Computed values

## Li2TaNbO6 [P4mm, tetragonal], Mo atom occupying a Nb lattice site, 1 of 4 replaced
DFT-HSE06 results
remark: doubtful
calculated largest energy gap near the Fermi level: 1.751 eV

## kesterite Cu2ZnSnSe4 [I-4, tetragonal], Ge atom occupying a Sn lattice site, 1 of 4 replaced
r2SCANh results
remark: doubtful
calculated largest energy gap near the Fermi level: 0.692 eV
experimental value: undoped Cu2ZnSnSe4 (tetragonal (kesterite or stannite), I-4): band gap = 0.93 eV (300 K, spectroscopic ellipsometry)

## Sc2TaNbO8 [C2, monoclinic], N atom occupying an O lattice site (site 4 of 4), 1 of 32 replaced
RS-DDH results
calculated largest energy gap near the Fermi level: 3.049 eV
calculated electronic gap between occupied and empty levels: 3.049 eV
net spin magnetisation per cell: 1 μ_B
maximum local spin moment: 0.648 μ_B

## BeZnGe2N4 [I-4, tetragonal]
DD-r2SCANH results
calculated largest energy gap near the Fermi level: 4.367 eV
calculated electronic gap between occupied and empty levels: 4.367 eV

## InAl3P3As [Pmm2], neutral P-on-As antisite, 64-atom cell
DFT (LDA) results
calculated largest energy gap near the Fermi level: 1.305 eV
calculated electronic gap between occupied and empty levels: 1.305 eV

## HfSn3S6Se2 [Pm, monoclinic], neutral missing Sn atom (next to 6 S), 24-atom simulation cell
HSE06+D3(BJ) results
calculated largest energy gap near the Fermi level: 0.934 eV
calculated electronic gap between occupied and empty levels: 0.934 eV

## Cu2SiS3 [Cmc21, orthorhombic], Fe atom occupying a Si lattice site, 1 of 6 replaced
TPSSh results
calculated largest energy gap near the Fermi level: 0.641 eV
net spin magnetisation per cell: 4 μ_B
maximum local spin moment: 3.418 μ_B
experimental value: undoped Cu2SiS3 (phase not stated): band gap = 2.56 eV

## Pb3Zn2S5 [Cm, monoclinic]
DFT-HSE06 results
calculated largest energy gap near the Fermi level: 1.483 eV
calculated electronic gap between occupied and empty levels: 1.483 eV